DFT results

Calculations on Mg₃MnTe₄ (space group P4̄m2) (+0.75% (001) biaxial strain) with PBE yield an atomic volume of 33.7 Å³/atom.
With r²SCAN, we obtain for GeSiCSn (space group R3m) an atomic volume of 18.6 Å³/atom.
As measured, unstrained CsPbI3 (Pnma) has a volume of 44.51 Å³/atom (295 K, diffraction). Calculations on CsPbI₃ (space group P4/mbm) (+2% (001) biaxial strain) with PET-MAD-S 1.6+D3(BJ) (machine-learned potential) yield an atomic volume of 49.6 Å³/atom.
With PBE, we obtain for Nb₅MoC₃N₃ (space group P3m1) (-0.75% (0001) biaxial strain) an atomic volume of 10.7 Å³/atom.
When TiO2 (P42/mnm) at ambient pressure is measured, the volume is 10.41 Å³/atom (diffraction). Calculations on TiO₂ (space group Pca2₁) (pressure: 7.5 GPa) with Buckingham (force field) (remark: doubtful: this method may have relaxed the cell to another structure than the given one) yield an atomic volume of 9.1 Å³/atom.
Calculations on ordered In₀.₅Ga₀.₅AlO₃ (space group R3) with MACE-MPA-0 (machine-learned potential) yield an atomic volume of 10.0 Å³/atom.
Calculations on Gd₆Pt₁₃Al₄ (space group Im3̄m) with PBE+U yield an atomic volume of 19.2 Å³/atom.
As measured, Co (P63/mmc) has a volume of 11.08 Å³/atom (diffraction). Calculations on alpha-Co (space group P6₃/mmc) with revPBE yield an atomic volume of 11.1 Å³/atom.
Measurements on unstrained SiO2 (C2221) find a volume of 15.08 Å³/atom (diffraction). Calculations on SiO₂ (space group C222₁) (-1.5% (100) biaxial strain) with r²SCAN yield an atomic volume of 14.4 Å³/atom.
Calculations on TbMnPt (space group Pmc2₁) with PBE yield an atomic volume of 20.1 Å³/atom.
Calculations on V₃PdCu₃In (space group P4mm) with revPBE yield an atomic volume of 14.6 Å³/atom.
With PW91, we obtain for ordered In₀.₅Al₀.₅Bi (space group Amm2) an atomic volume of 29.1 Å³/atom.
With PET-OMAD-S (machine-learned potential), we obtain for ZrSi₂C₂Sn (space group P3m1) an atomic volume of 15.5 Å³/atom.
As measured, unstrained CuI (F-43m) has a volume of 27.74 Å³/atom (diffraction). With PET-MAD-S 1.6 (machine-learned potential), we obtain for gamma-CuI (+2% (111) biaxial strain) an atomic volume of 27.8 Å³/atom.
Calculations on beta-NaFeO2-type MgSiN₂ with LDA yield an atomic volume of 10.5 Å³/atom.
Calculations on TiWCoAl₅ (space group P4/mmm) with EAM (force field) yield an atomic volume of 16.1 Å³/atom.